Calculated properties

formula & space group & method & volume [Å³/atom] & measured \\
\hline
In$_{8}$P$_{3}$As$_{5}$ & P2 & r2SCAN meta-GGA & 27.4 & - \\
cubic GeTe & Fm$\bar{3}$m & rev-vdW-DF2 & 26.9 & volume 27.16 Å³/atom (diffraction) \\